* IrI2F2 [Cmmm]: rev-vdW-DF2 mean atomic volume 20 Å³ per atom
* NaTaKr2Cl6 [#225]: r2SCAN+rVV10 calculated density 3.45 g/cm³, crystal binding energy relative to isolated atoms 3.15 eV/atom
* Ra2TiO4 [C2/m]: r²SCAN enthalpy of formation -3.2 eV/atom
* Rb3Ba3SbAs2 [#189]: r2SCAN+rVV10 magnetization M 0.0 μ_B/atom
* dicopper sulfide [#63]: HSE mean atomic volume 17 Å³ per atom [measured: Cu2S (P43212): volume 15.02 Å³/atom (diffraction)]
* zinc fluorogermanate [#148]: r²SCAN enthalpy of formation -2.7 eV/atom
* CaPt2O6 [#162]: r²SCAN magnetization M 0.2 μ_B/atom
* Ba3Tm2UO9 [C2/c]: r²SCAN calculated density 7.83 g/cm³, energy relative to competing phases -31 meV atom⁻¹
* KNa3(SO4)2 [#164]: r2SCAN+rVV10 lowest zone-center optical phonon frequency -125 cm⁻¹, ω_max(Γ) with LO–TO splitting 1257 cm⁻¹
* Sm3BiO7 [#38]: r2SCAN, for one domain at 0 K abs(d33) 69.9 pC/N
* CuGeI3 [#182]: HSE computed Eg^dir 2.06 eV
* PtCuBe2 [Fm-3m]: GGA-PBEsol calculated density 10.99 g/cm³, electronic density of states at the Fermi level N(EF) 0.30 per eV per atom
* LaSb5O12 [#166]: r²SCAN (remark: without LO-TO splitting) highest Γ-point phonon frequency 806 cm⁻¹ [measured: highest zone-centre phonon 794 cm⁻¹ (powder, FTIR absorption)]
* tin(II) bromide iodide [#62]: r2SCAN+rVV10 lowest zone-center optical phonon frequency 27 cm⁻¹, ω_max(Γ) with LO–TO splitting 179 cm⁻¹
* CsBrF [#139]: DD-r2SCANH with spin-orbit coupling computed band-gap energy 5.6 eV
* Ba3Ir4Si4 [I-43m]: GGA-PBEsol computed band-gap energy 0.0 eV
* Y2AsTe [R-3m]: r²SCAN magnetization M 0.0 μ_B/atom
* SrAu2Bi2 [P21/m]: GGA-PBE mean atomic volume 29 Å³ per atom
* NaBe4TaO7 [#216]: r²SCAN electronic contribution to the dielectric constant 3.49, lowest zone-center optical phonon frequency 132 cm⁻¹, ω_max(Γ) with LO–TO splitting 997 cm⁻¹
* RaPdH2 [#127]: r²SCAN calculated density 7.84 g/cm³, energy relative to competing phases 1 meV atom⁻¹, crystal binding energy relative to isolated atoms 3.07 eV/atom, electronic density of states at the Fermi level N(EF) 0.05 per eV per atom
* CdZn(CO3)2 [#2]: r²SCAN calculated density 4.77 g/cm³, energy relative to competing phases 9 meV atom⁻¹
* L10 ZrHg: isotropic Eliashberg theory in PBEsol isotropic Migdal–Eliashberg critical temperature 0.7 K
* CuZrTaS5 [P21/m]: r2SCAN+rVV10 conduction-band density of states effective mass 1.32 m_0, m*e along the lightest axis 0.22 m_0, energy separation to the next conduction band at the CBM 0.11 eV, valence-band DOS effective mass 2.30 m_0, smallest principal effective mass of holes 0.58 m_0, vertical energy spacing from the valence band edge to the next band below 0.23 eV
* Cd2SbI [#122], carriers: electrons: a calculation of masses (PBEsol's bands fitted to HSE06's, with spin-orbit coupling) smallest HSE06-calculated vertical energy difference between the electron band and the next band near the CB edge 1.60 eV